r²SCAN gives Heusler MgPd$_{2}$Sb a modulus of elasticity in shear of 31 GPa and a modulus of elasticity of 85 GPa.

r²SCAN predicts that the Ba$_{3}$Mn$_{2}$O$_{8}$ (0001) surface [R-3m] has a specific surface energy of 0.50 J/m2.

r²SCAN gives the ReIr$_{3}$ (20-21) surface [P6$_{3}$/mmc] a specific surface energy of 2.96 J/m2.

r2SCAN+rVV10 gives the NbW$_{5}$ (133) surface [Cmmm] a specific surface energy of 3.96 J/m2.

r²SCAN predicts that LaCu$_{2}$Sb$_{2}$ [P4/nmm] has an atomic volume of 21.9 Å³/atom.

r2SCAN+U, with HSE06's ε∞ predicts that calcite-type VBO$_{3}$ has an ε(0) of 9.2.

r2SCAN+rVV10 gives Sn$_{2}$Te$_{3}$ [R-3m] a principal plasma energy ratio ħω_p,mid/ħω_p,max of 1, a solar absorptance α$_{s}$ (flat surface) of 50 %, a T$_{vis}$ (daylight, 10 nm thick film) of 36 %, a plasmonic quality factor −ε$_{1}$/ε$_{2}$ at 1550 nm of 0.88, a R(1550 nm) of 76 % and a difference in reflectivity between polarization directions at a wavelength of 1550 nm of 10 points.

r2SCAN+rVV10 predicts that the NdBrF$_{2}$ (0001) surface [R-3m] has a specific surface energy of 0.10 J/m2.

When NbS3 (distorted ZrSe3 type, P-1) is measured, the density is 4.143 g/cm³. r2SCAN+rVV10 gives NbS$_{3}$-HP [P2$_{1}$/m] a volumetric mass density of 4.16 g/cm^3, a signed distance to the hull of all other phases (positive above) of -37 meV per atom, an energy of cohesion of 4.97 eV atom⁻¹ and a Fermi-level density of states of 0.11 per eV per atom.

r2SCAN+rVV10 gives KTlO$_{2}$ [R-3m] a modulus of elasticity in shear of 36 GPa and a modulus of elasticity of 94 GPa.

Measurements on LaCoPO (P4/nmm) find a band gap of 0 eV (metallic, no gap). r²SCAN gives LaCoPO [P4/nmm] a calculated electronic band gap of 0.00 eV.

r²SCAN gives Mo$_{3}$N$_{2}$ [C2/m] a magnetization M of 0.00 Bohr magnetons per atom.